{"formula": "GaAl3O6", "sg": "P-1, no. 2", "experiment": "GaAl3O6 (alloy, R-3c): band gap = 7.88 eV (film, XPS energy-loss onset)", "xc": "HSE06", "calculated band gap [eV]": 5.81}
{"formula": "Sr2RhGa", "sg": "R3m", "xc": "optB86b-vdW", "calculated band gap [eV]": 0.00}